formula	symmetry	case	functional	remark	result	measured
2H-SiC	-	(11-20) slab, 7.7 Å film, hydrogen-capped	PBEsol	-	calculated Eg^dir 2.917 eV	bulk SiC (3C, F-43m): smallest direct gap = 6.0 eV (298 K)
rock-salt ZrN	Fm-3m	(001) slab, 13.8 Å film	PBE	-	electronic DOS in a window of about ±0.2 eV centered on the Fermi energy 0.303 states/eV per atom	-
rhombohedral In4P3As	R3m	-	PBE	-	calculated gap between the highest occupied and lowest unoccupied levels 0.104 eV	-
BiSbTe3	-	Sb-site Si (Si_Sb) in a sheet, under +0.8% of biaxial strain in its plane, 25% Si	r2SCAN+D3(BJ)	-	electron work function 5.11 eV	-
Mo2S3Te	-	sheet	r2SCAN	doubtful	CBM depth below vacuum 4.59 eV	-
FeB-type TiSi	Pnma	(010) surface, 5.4 Å film	PBEsol	-	average nearest-neighbour interatomic distance 2.431 Å; height difference between the highest and lowest nuclei in the film 3.858 Å; shortest nearest-neighbor distance 2.361 Å	-
Zr3CN2	P-3m1	neutral C-on-N antisite, 24-atom cell	PBEsol	-	electronic DOS in a window of about ±0.4 eV centered on the Fermi energy 0.276 states/eV per atom	-
RuNi2Si6	Immm	(110) surface, 12.7 Å film	PBE	-	electron work function 4.94 eV	-
trigonal Ga5InAs5Sb	P3m1	neutral Sb-on-Ga antisite (Sb_Ga) (site 5 of 5), 36-atom cell, from the pure elements	PBE	doubtful: it includes the strain energy of another functional's geometry	E_f 2.14 eV	-
rhombohedral MgZn5O6 (magnesium zinc oxide)	R3	Zn-site Al (Al_Zn) (site 1 of 3), 1 in 20	PET-OMAD-S (machine-learned potential)	-	substitution energy E_sub -3.03 eV	-
trigonal AlTlPAs	P3m1	(11-20) slab, 10.3 Å film	WC	-	ionization potential 4.89 eV	-
orthorhombic intermetallic Y2Ni2Al	Immm	-	AM05	-	formation energy per atom -0.50 eV/atom	-
tetragonal intermetallic TaNbRu2	P4/mmm	(110) slab, 4.3 Å film	PBE	-	electronic DOS in a window of about ±0.2 eV centered on the Fermi energy 1.138 states/eV per atom	-
trigonal Al2GaAsSb2	P3m1	(11-20) slab, 8.6 Å film	HSE06@PBE	-	CBM depth below vacuum 3.80 eV	-
trigonal HfTaNbC3 (hafnium tantalum niobium carbide)	P3m1	(11-20) slab, 4.8 Å film	r2SCAN	doubtful: it includes the strain energy of another functional's geometry	surface energy σ 3.71 J/m²	-
orthorhombic K2TaNbO6 (potassium tantalum niobium oxide)	Amm2	neutral vacancy on the O sublattice (V_O) (site 4 of 5), 30-atom cell, from the pure elements	r2SCAN	-	E_f 6.14 eV	-
cubic MoGe (molybdenum germanide)	P213	-	PBEsol	-	atomic volume 15.1 Å3/atom	-
monoclinic GaAlN2 (gallium aluminum nitride)	Cm	neutral vacancy on the N sublattice (V_N) (site 4 of 6), 36-atom cell	r2SCAN+D3(BJ)-ATM	-	total spin moment per cell 1 μB; highest spin magnetic moment among all atomic sites 0.043 μB	-
orthorhombic PtSi	-	-	SevenNet-l3i5 (machine-learned potential)	-	atomic volume 15.4 Å3/atom	volume = 14.79 Å³/atom (diffraction)
B1 CrN	-	(110) slab, 4.3 Å film	WC	not the ground state	electron work function 4.54 eV	-
monoclinic Mo2Ta2AsP3	Cm	neutral vacancy on the Mo sublattice (V_Mo) (site 1 of 2), 24-atom cell, from the pure elements	PBEsol	-	E_f 2.47 eV	-
anti-Ruddlesden-Popper Sr4Sb2O	I4/mmm	(100) surface, 4.9 Å film	PBEsol	-	CBM depth below vacuum 2.27 eV	-
orthorhombic FeCoB2 (iron cobalt boride)	Pmc21	-	MACE-MPA-0 (machine-learned potential)	-	atomic volume 7.7 Å3/atom	-
PdCuSn2	Pnnm	(010) surface, 14.1 Å film	PET-OMat-S (machine-learned potential)	-	surface energy σ 0.69 J/m²	-
L10 AlTi	-	-	PBE	-	electronic DOS in a window of about ±0.4 eV centered on the Fermi energy 0.870 states/eV per atom	-
orthorhombic Ga3AlP4 (gallium aluminum phosphide)	Amm2	-	PBE0@PBE	-	calculated energy gap 2.91 eV	-
tetragonal HfNbC2 (hafnium niobium carbide)	P4/mmm	-	r2SCAN	-	atomic volume 11.8 Å3/atom	-
tetragonal InAlP2 (indium aluminum phosphide)	P-4m2	neutral In-on-Al antisite (In_Al), 32-atom cell, from the pure elements	PET-OMat-S (machine-learned potential)	-	E_f 0.79 eV	-
rhombohedral Bi	R-3m	(0001) surface, 3.8 Å film	PBE	-	calculated energy gap 0.52 eV	bulk Bi (R-3m): smallest direct gap = 0.01 eV (semimetal, gap at L point, approximate)
Cu2InAlO4	P-3m1	neutral In vacancy, 32-atom cell	PBE	doubtful	total spin moment per cell 3 μB	-
orthorhombic Ta2O5 (tantalum oxide)	Pmmn	(010) slab, 13.0 Å film	PET-OMAD-S (machine-learned potential)	-	surface energy σ 0.77 J/m²	-
trigonal Cd2SSe	P3m1	-	PBEsol+D3(BJ)	-	calculated Eg^dir 0.543 eV	-